DFT results

vacancy-ordered double perovskite Rb2TiBr6 was studied in r²SCAN with spin-orbit coupling, where its r2SCAN spin splitting at the valence band maximum equals 0.000 meV, its r2SCAN-calculated Rashba SOC parameter α of the VB edge equals 0.00 eV Å, its CB-edge spin splitting Δc from r2SCAN equals 0.000 meV, its Rashba parameter at the conduction band minimum (r2SCAN) equals 0.00 eV Å and its valence-band-edge valley splitting calculated with r²SCAN equals 0.000 meV.

Within r2SCAN, ThW2SiC (space group Cmcm) is found to have a density of 12.59 g/cc, a ΔE vs. competing phases of -36 meV atom⁻¹, a cohesive energy Ec of 7.26 eV/atom and a total density of states (TDOS) at EF of 0.36 per eV per atom.

NbW (space group Imma) was studied in phonons alone in PBEsol, at 300 K, where its electron mean free path λ (300 K) equals 15.9 nm.

Within r2SCAN, the lithium germanide Li3Ge (space group R3m) is found to have a heat of formation of -0.36 eV/atom.

LiZrCu4 intermetallic (space group F-43m) was studied in r2SCAN, where its spectrally averaged (700–1350 nm) volume-normalised absorption of a small nanosphere in water equals 3.9 μm² per μm³ and its spectrally averaged (400–700 nm) volume-normalised absorption of a small nanosphere in water equals 19.4 μm² per μm³.

Within r²SCAN+D4, rhombohedral Bi2Se3 (space group R-3m) is found to have a density of 7.41 g/cc and a ΔE vs. competing phases of -73 meV atom⁻¹. In the lab, Bi2Se3 (R-3m) shows a density of 7.27 g/cm³ (solid at its melting point).

LiCoF4 (space group P21/c) was studied in derived from harmonic phonons (r²SCAN+U, with PBEsol+U's Born charges), where its harmonic volumetric heat capacity at 298 K (r2SCAN+U) equals 3.20 MJ/(m³·K).

CdPo (space group P42/mnm) was studied in r2SCAN, where its cell volume per atom equals 40.5 Å3/atom. Experimentally, CdPo (F-43m) has a volume of 37.01 Å³/atom (diffraction).

Within r2SCAN, LaYPt2Si2 (space group P-6m2) is found to have a magnetic moment per atom of 0.00 μB per atom.

Within r2SCAN, palmierite-type Pb3V2O8 is found to have a hole effective mass in the heaviest direction of 3.39 mₑ, a splitting between the top two valence bands at the VBM of 0.66 eV, a smallest splitting between the lowest and next conduction bands near the conduction band minimum of 0.00 eV, a closest approach in energy of the top valence band to the next lower band around the VBM of 0.41 eV and a conduction-band complexity factor of 3.5.

K3SbS4 (space group I-43m) was studied in r2SCAN (remark: without LO-TO splitting), where its top zone-centre optical mode equals 357 cm-1. As measured, K3SbS4 (Cmc21) has a highest zone-centre phonon of 390 cm⁻¹ (powder, Raman).

the rhodium niobium oxide RhNbO4 (space group I4_1md) (gap: G0W0) was studied in the Bethe-Salpeter equation (on r²SCAN's bands), where its Bethe-Salpeter binding energy Eb of the first singlet exciton equals 0.251 eV, its splitting between the lowest singlet and the first non-dark singlet equals 143 meV and its E(S1) − E(T1) equals 192.8 meV.